Calculations on Ca₂TiO₄ (Pbam) with vdW-DF-cx yield a computed energy gap of 2.66 eV.

Calculations on Zr₂SSeTe₂ (P3m1) (-0.5% strain applied along the [112̄0] axis) with r²SCAN+D3(BJ)-ATM yield a mean atomic volume of 27.7 Å^3/atom.

Calculations on MoPt₂ (Immm) (-1% strain applied along the [010] axis) with PBEsol yield a density of states N(E) averaged over approximately E_F ± 0.2 eV of 0.609 states/eV per atom, an average Fermi velocity of 5.313 10⁵ m/s, an E_strain of 1.315 meV/atom and a uniaxial stress σ (positive in tension) of -2.883 GPa.

Calculations on Ba₂LaBiO₆ (R3̄) with vdW-DF yield a mean atomic volume of 18.5 Å^3/atom.

Calculations on AuZrAsO5 (C2/c) with HSE06 yield a mean atomic volume of 14.8 Å^3/atom.

Calculations on Ba₂MgCdAu₄Zn₂ (C222) with r2SCAN yield a mean atomic volume of 24.1 Å^3/atom.

With PBEsol, we obtain for Cs₂Rb₂NaLi₃S₄ (Fmm2) a B_0 of 24 GPa.

With mBEEF, we obtain for Ga₃PNSb (Cm) a density of states N(E) averaged over approximately E_F ± 0.4 eV of 0.136 states/eV per atom.

Calculations on Pt₄Pd₅Au₃ (Cm) with PET-OMAD-S (machine-learned potential) yield a Hill shear modulus of 46.00 GPa, a Hill-averaged Young's modulus of 128.3 GPa, a maximum zone-centre vibrational frequency of the computational cell of 211.2 cm-1, a mixing enthalpy with respect to P3̄m1 PtPd₂ and P3̄m1 PtAu₂ of -26.64 meV/atom, an isotropic Poisson ratio (VRH) of 0.395 and a polycrystalline longitudinal elastic wave velocity v_l of 3.909 km s⁻¹.

With rev-vdW-DF2, we obtain for Sc3RuAl3Sn2 (P-62m) a ΔH_f of -0.64 eV/atom.

With HSE06, we obtain for Mg₂BeHgZn₂Te₆ (C2) a ΔH_f of -0.66 eV/atom.

Calculations on MnS (I-4m2) with vdW-DF-cx+U yield a magnetic moment per atom of 0.00 μ_B/atom.

With PBEsol+U, we obtain for ZnHfO₃ (R3c) a mean atomic volume of 11.5 Å^3/atom.

With PET-MAD-S 1.6 (machine-learned potential), we obtain for SrSe (R3m) a lattice thermal conductivity (κ_xx + κ_yy + κ_zz)/3 at 300 K of 5.563 W m⁻¹ K⁻¹, a phonon thermal conductivity κ_ph in the plane normal to c at 300 K of 5.431 W m⁻¹ K⁻¹, a c-axis component of the lattice thermal conductivity tensor at 300 K of 5.827 W m⁻¹ K⁻¹ and a κ_l,avg (300 K, no isotope scattering) of 5.735 W m⁻¹ K⁻¹.

Calculations on CuY₂S₃ (P3̄m1) with SCAN yield a density of states N(E) averaged over approximately E_F ± 0.2 eV of 0.241 states/eV per atom.

With r2SCAN, we obtain for NaAlSe2 (C2/c) (-1.6% biaxial strain in the (001) plane) an E_strain of 1.317 meV/atom and an average in-plane stress (tensile positive) of -0.543 GPa.

Calculations on LiRuIn₂ (Fm3̄m) with WC (remark: without LO-TO splitting) yield a highest Γ-point phonon frequency of 350 cm-1.

With PBEsol, we obtain for ZrV₂B₂ (I4/mmm) a unit-cell parameter a of 3.387 Å, a c-axis length of 9.917 Å, a mass density of 6.267 g cm⁻³ and an average distance from each atom to its closest neighbor of 2.149 Å.

With LDA, we obtain for Ga3AlPSb3 (Amm2) (remark: doubtful: it includes the strain energy of another functional's geometry) a ΔH_f of -0.14 eV/atom.

With HSE06, we obtain for ScZrSnN (P-6m2) a computed energy gap of 0.00 eV.

With LDA, we obtain for Hf₂CO (P4/nmm) a ΔH_f of -1.92 eV/atom.

With PBEsol, we obtain for BaAu₂O₄ (I4₁/a) (+2.4% strain applied along the [001] axis) a static dielectric constant κ of 11.0.

With LDA, we obtain for GeSb2Se4 (R-3m) (-2.25% uniaxial strain along [0001], other dimensions held) an E_strain of 2.816 meV/atom and a uniaxial stress σ (positive in tension) of -1.745 GPa.

With r2SCAN, we obtain for Al₃GaO₄ (P1) (+1.2% strain applied along the [001] axis) a static dielectric constant κ of 6.7.

Calculations on 2H-MoTe₂ (under biaxial strain of -3% in the (0001) plane) with DD-r²SCANH yield a computed energy gap of 1.06 eV. Experimentally, unstrained MoTe2 (2H, P63/mmc) has a band gap of 0.88 eV (300 K, infrared measurement at ambient conditions).

Calculations on cubic diamond (C) (shear strain of +1.5% between the [110] and [001] directions) with mBJ yield a computed energy gap of 4.93 eV. When unstrained C (diamond, Fd-3m) is measured, the band gap is 5.5 eV (bulk).

With r2SCAN, we obtain for Ti5NbRh2 (P-4m2) a density of states N(E) averaged over approximately E_F ± 0.2 eV of 1.215 states/eV per atom.

Calculations on SnSi₇ (I4̄2m) (under biaxial strain of -3% in the (001) plane) with GFN1-xTB (tight binding) yield an E_strain of 16.81 meV/atom and an average in-plane stress (tensile positive) of -4.039 GPa.

Calculations on Ba2BeN2 (I4/mmm) (-1.5% uniaxial strain along [100]) with PBEsol+D3(BJ) yield an E_strain of 1.215 meV/atom and a uniaxial stress σ (positive in tension) of -1.355 GPa.

With PBEsol, we obtain for Y₂HfIn₃ (P4/mmm) (fixed Sc₂HfIn₃ cell) a density of states N(E) averaged over approximately E_F ± 0.2 eV of 0.811 states/eV per atom, a free-carrier plasma energy averaged over all directions of 4.223 eV, a bare in-plane plasma frequency ω_p,ab of 4.726 eV, a c-axis Drude plasma frequency of 2.973 eV, a (ρλ)_avg over directions of 12.78 10⁻¹⁶ Ω m² and a basal-plane ρλ of 10.04 10⁻¹⁶ Ω m².

Calculations on ZrTi3C4 (Pmmm) with r2SCAN yield a density of states N(E) averaged over approximately E_F ± 0.2 eV of 0.130 states/eV per atom.

Calculations on La₄Au₂Zn₃Ag₃ (Fmm2) with r2SCAN yield a mean separation ⟨d⟩ between zinc and its 3 closest neighbors of 2.668 Å.